Relaxed structures from a DFT study of Sc on Al's site in Y3Al5O12 (Ia-3d)

They can include metastable forms and reference structures, such as a clean host or a free molecule. Learned potentials proposed many of the starting structures, and made any amorphous part.

A periodic cell (Al19O48ScY12, charge +1, net moment 1 μB), relaxed in HSE06 with forces of up to 0.16 eV/Å left:
80
Lattice="6.0052 6.0052 -6.0052 6.0052 6.0052 6.0052 6.0052 -6.0052 -6.0052" pbc="T T T"
O 11.498 0.807 -10.145
Al 10.457 0.023 -8.937
Al 8.999 3.003 -8.906
O 13.244 2.393 -8.636
O 9.319 1.219 -8.333
Al 12.01 2.987 -7.517
O 8.402 3.402 -7.178
O 7.774 -0.392 -6.606
O 6.705 -4.078 -6.368
O 11.403 1.78 -6.391
O 12.604 4.201 -6.378
Al 9.008 -1.503 -6.023
Al 12.004 0.011 -6.018
Y 8.98 1.5 -5.979
Al 9.053 4.509 -5.965
Y 14.972 4.471 -6.029
Al 12.002 5.993 -6.005
O 6.632 1.773 -5.641
O 10.213 -0.362 -5.423
O 13.769 6.34 -5.386
O 7.887 5.654 -5.292
O 8.438 -2.622 -4.783
O 14.407 2.639 -4.796
O 9.637 3.35 -4.781
Y 6.144 -2.885 -4.494
Al 6.001 2.953 -4.49
Y 12.004 2.987 -4.511
O 12.382 0.613 -4.254
O 6.379 -0.585 -4.211
O 11.623 5.395 -4.221
O 8.65 1.215 -3.586
O 15.384 4.807 -3.595
O 9.385 7.232 -3.602
O 7.216 3.589 -3.366
O 13.249 8.421 -3.381
O 4.791 2.371 -3.349
Y 10.502 -0.039 -3.067
Y 4.519 0.006 -2.99
Al 7.517 0.002 -2.991
Al 9.02 3.005 -3.006
Y 7.532 6.03 -2.976
Al 10.506 6.013 -3.011
Y 13.495 5.985 -3.011
Al 9.028 9.004 -3
O 4.796 -2.418 -2.658
O 13.221 3.632 -2.662
O 10.806 2.416 -2.618
O 8.632 -1.236 -2.421
O 2.628 1.177 -2.432
O 9.361 4.808 -2.399
O 6.393 0.61 -1.778
O 5.653 5.408 -1.808
O 11.645 6.609 -1.799
Y 5.99 3.013 -1.503
Al 12.014 3.068 -1.509
Y 11.987 8.973 -1.508
O 8.395 2.682 -1.168
O 3.608 3.362 -1.222
O 9.614 8.637 -1.224
O 10.1 0.344 -0.733
O 4.227 -0.364 -0.621
O 7.816 6.375 -0.613
O 11.354 4.237 -0.349
Al 8.919 1.433 -0.079
Sc 12.008 0.015 -0.043
Y 3.054 1.516 0.014
Y 9.008 4.566 -0.039
Al 12.006 6.019 -0.004
Al 9.02 7.523 0
O 5.412 1.796 0.363
O 6.609 4.234 0.36
O 11.34 10.124 0.38
O 10.225 6.394 0.607
O 9.658 2.443 1.254
Al 6.018 3.012 1.494
O 8.689 4.738 2.328
O 4.796 3.592 2.624
Al 7.53 5.969 2.915
Al 9.005 9.001 2.995
O 6.389 5.317 4.084

A periodic cell (Al19O48ScY12, charge +2), relaxed in HSE06 with forces of up to 0.23 eV/Å left:
80
Lattice="6.0052 6.0052 -6.0052 6.0052 6.0052 6.0052 6.0052 -6.0052 -6.0052" pbc="T T T"
O 11.502 -0.369 -10.329
Al 10.386 -0.237 -8.849
O 13.155 2.302 -8.717
O 9.44 1.172 -8.447
Al 12.006 2.965 -7.524
O 8.456 3.367 -7.245
O 7.776 -0.3 -6.599
O 11.395 1.782 -6.381
O 12.611 4.198 -6.388
O 6.649 -3.982 -6.286
Al 8.979 -1.468 -6.013
Y 9.047 1.523 -6.014
Al 9.085 4.501 -6.024
Y 14.851 4.514 -6.029
O 6.543 1.923 -5.677
O 10.218 -0.359 -5.429
O 7.917 5.667 -5.387
O 13.782 6.398 -5.387
O 5.324 4.441 -5.152
O 8.418 -2.584 -4.769
O 14.376 2.623 -4.795
O 9.634 3.361 -4.792
Y 6.098 -2.689 -4.497
Y 11.994 2.988 -4.501
Al 6.038 2.924 -4.362
O 12.363 0.613 -4.251
O 6.368 -0.485 -4.229
O 11.635 5.409 -4.228
O 8.646 1.215 -3.625
O 15.228 4.72 -3.561
O 9.369 7.233 -3.582
O 13.26 8.408 -3.389
O 4.778 2.38 -3.293
O 7.256 3.582 -3.317
Y 10.469 -0.06 -3.107
Al 3.08 -3.018 -3.036
Y 4.497 0.038 -2.963
Al 7.508 0.038 -2.983
Al 9.038 2.986 -2.984
Al 14.934 2.967 -2.979
Y 7.568 5.933 -2.971
Al 10.515 6.02 -3.017
Y 13.48 6.016 -3.031
Al 9.014 9.002 -3.003
O 4.833 -2.354 -2.65
O 10.797 2.381 -2.607
O 13.171 3.623 -2.643
O 8.578 -1.248 -2.426
O 2.577 1.184 -2.384
O 9.395 4.799 -2.406
O 6.393 0.631 -1.769
O 5.675 5.39 -1.763
O 11.643 6.669 -1.819
Y 12.069 8.958 -1.607
Al 11.962 3.111 -1.506
Y 6.04 2.989 -1.446
O 8.41 2.665 -1.188
O 3.58 3.391 -1.205
O 9.653 8.714 -1.174
O 10.11 0.32 -0.719
O 4.252 -0.34 -0.629
O 7.82 6.379 -0.628
O 11.375 4.331 -0.387
Sc 12.103 0.145 -0.241
Al 6.002 0.006 -0.001
Al 9.005 1.507 -0.008
Y 9.035 4.521 0.01
Al 6.024 6.016 -0.006
Al 11.977 6.099 -0.027
Al 9.016 7.528 -0.005
Y 3.091 1.543 0.059
O 5.401 1.802 0.381
O 6.628 4.228 0.382
O 10.226 6.422 0.61
O 9.736 2.582 1.199
Al 6.023 3.015 1.495
O 8.702 4.777 2.336
O 4.789 3.583 2.62
Al 7.534 5.972 2.88
O 6.386 5.253 4.031

A periodic cell (Al19O48ScY12, charge +2), relaxed in DD-RSH-CAM:
80
Lattice="6.0052 6.0052 -6.0052 6.0052 6.0052 6.0052 6.0052 -6.0052 -6.0052" pbc="T T T"
O 11.507 -0.379 -10.318
Al 10.389 -0.239 -8.851
O 13.161 2.317 -8.715
O 9.437 1.165 -8.464
Al 12.004 2.963 -7.532
O 8.473 3.368 -7.246
O 7.777 -0.297 -6.58
O 11.407 1.785 -6.384
O 12.596 4.191 -6.39
O 6.626 -3.99 -6.287
Al 8.978 -1.47 -6.013
Y 9.05 1.526 -6.021
Al 9.084 4.505 -6.024
Y 14.837 4.509 -6.043
O 6.519 1.933 -5.674
O 10.213 -0.358 -5.439
O 7.918 5.671 -5.402
O 13.781 6.392 -5.401
O 5.339 4.452 -5.127
O 8.431 -2.585 -4.769
O 14.39 2.627 -4.799
O 9.624 3.362 -4.799
Y 6.115 -2.683 -4.5
Y 11.994 2.983 -4.499
Al 6.038 2.932 -4.355
O 12.36 0.6 -4.253
O 6.366 -0.472 -4.222
O 11.637 5.423 -4.229
O 8.653 1.213 -3.612
O 9.373 7.23 -3.569
O 15.233 4.715 -3.54
O 13.254 8.418 -3.393
O 4.787 2.39 -3.287
O 7.259 3.571 -3.313
Y 10.471 -0.066 -3.11
Al 3.078 -3.017 -3.04
Y 4.491 0.044 -2.959
Al 7.513 0.04 -2.984
Al 9.041 2.986 -2.985
Al 14.933 2.967 -2.977
Y 7.573 5.933 -2.96
Al 10.52 6.019 -3.017
Y 13.486 6.012 -3.035
Al 9.016 9 -3.003
O 4.834 -2.37 -2.66
O 10.798 2.404 -2.607
O 13.168 3.607 -2.644
O 8.584 -1.244 -2.443
O 2.575 1.183 -2.406
O 9.397 4.804 -2.419
O 6.394 0.615 -1.772
O 5.671 5.403 -1.762
O 11.649 6.658 -1.822
Y 12.072 8.95 -1.616
Al 11.965 3.113 -1.5
Y 6.049 2.987 -1.445
O 8.423 2.664 -1.188
O 3.563 3.385 -1.198
O 9.638 8.71 -1.179
O 10.107 0.319 -0.699
O 4.253 -0.339 -0.617
O 7.822 6.376 -0.615
O 11.389 4.333 -0.383
Sc 12.097 0.138 -0.231
Al 6.001 0.005 -0.003
Al 8.999 1.505 -0.01
Y 9.036 4.518 0.015
Al 6.022 6.017 -0.007
Al 11.974 6.101 -0.026
Al 9.015 7.53 -0.005
Y 3.096 1.545 0.065
O 5.412 1.802 0.377
O 6.612 4.227 0.378
O 10.223 6.421 0.592
O 9.704 2.588 1.196
Al 6.023 3.015 1.488
O 8.699 4.784 2.348
O 4.792 3.567 2.616
Al 7.527 5.971 2.882
O 6.381 5.268 4.037

A periodic cell (Al19O48ScY12), relaxed in DD-RSH-CAM with forces of up to 0.11 eV/Å left:
80
Lattice="6.0052 6.0052 -6.0052 6.0052 6.0052 6.0052 6.0052 -6.0052 -6.0052" pbc="T T T"
O 11.646 0.671 -10.098
Al 10.501 0.012 -8.949
O 13.232 2.429 -8.64
O 9.347 1.212 -8.389
Al 12.01 3 -7.512
O 8.433 3.382 -7.207
O 7.791 -0.381 -6.597
O 6.678 -4.09 -6.376
O 11.422 1.787 -6.387
O 12.599 4.206 -6.369
Al 9.005 -1.504 -6.009
Y 8.992 1.498 -6.016
Al 9.069 4.494 -5.997
Y 14.973 4.495 -6.031
O 6.618 1.766 -5.646
O 10.211 -0.36 -5.418
O 13.776 6.368 -5.395
O 7.92 5.637 -5.335
O 8.435 -2.63 -4.787
O 14.428 2.643 -4.798
O 9.631 3.339 -4.797
Y 6.03 -2.962 -4.497
Al 5.995 2.942 -4.495
Y 12.008 2.989 -4.504
O 6.367 -0.587 -4.207
O 12.373 0.613 -4.242
O 11.629 5.417 -4.222
O 8.649 1.209 -3.593
O 15.394 4.806 -3.58
O 9.38 7.227 -3.58
O 7.207 3.579 -3.385
O 13.22 8.421 -3.366
O 4.795 2.381 -3.341
Y 4.503 0.007 -2.991
Al 7.51 0.003 -3.002
Y 10.501 -0.024 -3.044
Al 3.004 3.004 -3.004
Al 9.01 3.003 -3.005
Y 7.521 6.028 -2.961
Al 10.506 6.005 -3.008
Y 13.511 5.999 -3.02
O 13.224 3.626 -2.666
O 4.797 -2.415 -2.645
O 10.812 2.426 -2.625
O 8.637 -1.22 -2.431
O 2.624 1.201 -2.428
O 9.371 4.795 -2.418
O 6.386 0.59 -1.788
O 5.645 5.395 -1.767
O 11.649 6.594 -1.802
Y 6.014 3.021 -1.501
Al 12.022 3.064 -1.514
Y 11.987 8.966 -1.517
O 8.387 2.665 -1.214
O 3.591 3.364 -1.211
O 9.583 8.638 -1.222
O 10.097 0.368 -0.674
O 4.241 -0.362 -0.615
O 7.805 6.369 -0.59
O 11.398 4.24 -0.364
Al 6.006 0.001 -0.002
Y 3.044 1.513 0.023
Al 8.948 1.512 -0.013
Y 9.022 4.509 0.002
Al 6.006 6.006 -0.002
Al 12.011 6.005 -0.003
Al 9.013 7.511 -0.001
O 5.417 1.801 0.358
O 6.595 4.221 0.379
O 11.341 10.096 0.365
O 10.226 6.387 0.588
O 9.585 2.625 1.197
Al 6.007 3.006 1.502
O 8.671 4.793 2.377
O 4.785 3.578 2.629
Al 7.519 5.996 2.939
Al 3.004 3.003 3
Al 9.008 3.003 3
O 6.376 5.333 4.089
Sc 6.006 6.006 6.002

A periodic cell (Al19O48ScY12, charge +1, net moment 1 μB), relaxed in DD-RSH-CAM:
80
Lattice="6.0052 6.0052 -6.0052 6.0052 6.0052 6.0052 6.0052 -6.0052 -6.0052" pbc="T T T"
O 11.566 0.755 -10.123
Al 10.483 0.028 -8.946
Al 8.986 3.015 -8.876
O 13.247 2.421 -8.629
O 9.328 1.222 -8.364
Al 12.003 2.985 -7.515
O 8.421 3.397 -7.169
O 7.779 -0.392 -6.593
O 6.693 -4.068 -6.369
O 11.415 1.78 -6.385
O 12.585 4.194 -6.375
Al 9.01 -1.503 -6.022
Al 12.002 0.009 -6.013
Y 8.98 1.493 -5.98
Al 9.065 4.506 -5.963
Y 14.971 4.47 -6.026
Al 11.997 5.99 -6.008
O 6.618 1.766 -5.642
O 10.209 -0.362 -5.427
O 13.759 6.334 -5.411
O 7.912 5.653 -5.31
O 8.448 -2.624 -4.786
O 14.424 2.646 -4.797
O 9.627 3.345 -4.781
Y 6.165 -2.899 -4.492
Al 6.001 2.947 -4.49
Y 12.003 2.986 -4.504
O 12.384 0.599 -4.253
O 6.378 -0.581 -4.209
O 11.623 5.413 -4.22
O 8.656 1.212 -3.573
O 15.387 4.815 -3.576
O 9.381 7.234 -3.583
O 7.212 3.572 -3.369
O 13.244 8.438 -3.368
O 4.792 2.384 -3.346
Y 10.512 -0.045 -3.063
Y 4.517 0.008 -2.993
Al 7.518 0.001 -2.997
Al 9.017 3.011 -3.014
Y 7.505 6.046 -2.985
Al 10.504 6.014 -3.012
Y 13.501 5.982 -3.011
Al 9.03 9.007 -2.997
O 4.794 -2.443 -2.67
O 13.22 3.622 -2.662
O 10.803 2.436 -2.617
O 8.638 -1.229 -2.435
O 2.634 1.176 -2.45
O 9.354 4.814 -2.412
O 6.397 0.595 -1.784
O 5.648 5.413 -1.786
O 11.646 6.592 -1.8
Y 5.986 3.031 -1.504
Al 12.012 3.071 -1.509
Y 11.978 8.971 -1.508
O 8.398 2.696 -1.171
O 3.594 3.358 -1.216
O 9.602 8.641 -1.219
O 10.091 0.346 -0.716
O 4.233 -0.365 -0.613
O 7.82 6.382 -0.603
O 11.362 4.232 -0.342
Al 8.881 1.417 -0.131
Y 9.005 4.592 -0.067
Sc 12.012 0.015 -0.016
Y 3.06 1.511 0.019
Al 12.007 6.014 -0.005
Al 9.019 7.527 0.003
O 5.427 1.803 0.36
O 6.604 4.231 0.367
O 11.349 10.105 0.374
O 10.223 6.396 0.59
O 9.584 2.453 1.226
Al 6.02 3.013 1.499
O 8.693 4.737 2.343
O 4.796 3.579 2.628
Al 7.532 5.969 2.918
Al 9.006 9.005 2.997
O 6.391 5.328 4.08
